We ran r²SCAN on tetragonal Ta₃W₂C₅ in No. 139 and found that its mean atomic volume is 10.9 A^3/atom.
When trigonal NiCo₅Pd₂ in No. 156 (-1.5% (0001) biaxial strain) is calculated with EAM (force field), the E_strained − E_unstrained is 5.592 meV atom⁻¹ and the mean in-plane stress (negative in compression) is -5.075 GPa.
We ran revTPSS on rhombohedral Li₃Fe₃PdO₈ in No. 166 (-1.6% (0001) biaxial strain) and found that its density of states N(E) averaged over approximately EF ± 0.4 eV is 0.256 states/eV per atom, its DOS spin polarization near EF is -1.67 % and its largest atomic spin magnetic moment is 4.012 μ_B.
When tetragonal Mn₂Fe₂PtNi₅ in No. 99 (uniaxial [001] strain of +1%) is calculated with GGA-PBE, the magnetization M is 1.58 Bohr magnetons per atom.
We ran GGA-PBE on trigonal YAlP₂ in No. 156 (remark: doubtful) and found that its effective mass of electrons is 0.18 mₑ.
When Pr3FeNi7Al in P63/mmc is calculated with GGA-PBE, the unit-cell parameter a is 5.192 Å and the unit cell dimension c is 16.34 Å.
We ran r²SCAN on monoclinic Al₃B₅As₈ in No. 6 (pressure: 6 GPa) and found that its theoretical band gap Eg is 0.00 eV.
We ran SevenNet-0 (machine-learned potential) on monoclinic Sc₄N₃F₃ in No. 5 and found that its ΔEf is -2.53 eV per atom.
When rhombohedral Ga₃Al₂N₃As₂ in No. 160 is calculated with MACE-MPA-0 (machine-learned potential) (remark: without LO-TO splitting), the highest optical phonon frequency at Γ is 627 1/cm.
When trigonal ordered In₀.₇₅Al₀.₂₅As in No. 156 is calculated with HSEsol, the theoretical band gap Eg is 0.81 eV.
When rhombohedral MoSi₇C₈ in No. 160 (uniaxial [0001] strain of -0.5%) is calculated with MACE-MPA-0 (machine-learned potential), the mean atomic volume is 10.8 A^3/atom.
When NaCl-type caesium iodide (-3% (001) biaxial strain) is calculated with GGA-PBE, the mean atomic volume is 57.6 A^3/atom. In experiments on unstrained CsI (Pm-3m), the volume is 47.62 Å³/atom (diffraction).
We ran PET-MAD-S 1.6 (machine-learned potential) on SnC in R3m and found that its ΔEf is 0.73 eV per atom.
When trigonal Mg₂ZnO₃ in No. 164 (-0.5% (112̄0) biaxial strain) is calculated with rigid-ion Morse (force field), the E_strained − E_unstrained is 0.522 meV atom⁻¹ and the mean in-plane stress (negative in compression) is -1.802 GPa.
When B1 aluminium phosphide is calculated with SevenNet-l3i5 (machine-learned potential), the mean atomic volume is 15.9 A^3/atom.
We ran GGA-PBE on cubic indium monoiodide in No. 216 and found that its theoretical band gap Eg is 2.08 eV.
We ran PBE+D3(BJ) on trigonal MoReS₄ in No. 164 and found that its mean atomic volume is 17.0 A^3/atom.
When orthorhombic CaPbZr₂O₆ in No. 25 is calculated with r²SCAN (remark: doubtful: it includes the strain energy of another functional's geometry), the ΔEf is -3.13 eV per atom.
We ran GGA-PBE on antiperovskite Na₃OI (+2.4% (001) biaxial strain) and found that its E_strained − E_unstrained is 4.016 meV atom⁻¹ and its mean in-plane stress (negative in compression) is 1.262 GPa.
When Fe2Co2PdNi3 in Pmm2 is calculated with MACE-MPA-0 (machine-learned potential), the incompressibility is 185 GPa.
We ran Tersoff (force field) on 4H-SiC in P63mc (started as P63mc (form 1)) and found that its mean atomic volume is 10.4 A^3/atom. As measured, SiC (27-layer polytype, R3m) has a volume of 10.34 Å³/atom (diffraction).
When zinc-blende ZnS in F-43m (+0.5% biaxial strain in the (111) plane) is calculated with r²SCAN, the mean atomic volume is 19.7 A^3/atom. When unstrained ZnS (F-43m) is measured, the volume is 20.51 Å³/atom (diffraction).
When rhombohedral ordered Hf₀.₅Zr₀.₅C in No. 166 (-2% (0001) biaxial strain) is calculated with GGA-PBEsol, the mean atomic volume is 12.1 A^3/atom.
When HgGa2S4 in I-4 (on the lattice of HgGa2Se4) is calculated with HSE06@PBE, the theoretical Eg^dir is 2.148 eV. Measurements on unstrained HgGa2S4 (thiogallate, I-4) find a smallest direct gap of 2.84 eV (300 K, optical).